NaLiHg2I6 (space group Cm, #8) by DFT (PBEsol) => average volume per atom 36.7 Å³ per atom
MgTe (space group Fm-3m, #225) by DFT (r2SCAN) => average volume per atom 26.3 Å³ per atom; vs observed: MgTe (P63mc): volume 32.42 Å³/atom (diffraction)
CoNi2Ga (space group P4/mmm, #123) by r2SCAN+rVV10 => magnetic moment 0.55 Bohr magnetons per atom
TiTe3 (space group P21/m, #11) by vdW-DF3-opt2 (remark: doubtful: it includes the strain energy of another functional's geometry) => E_f -0.50 eV atom⁻¹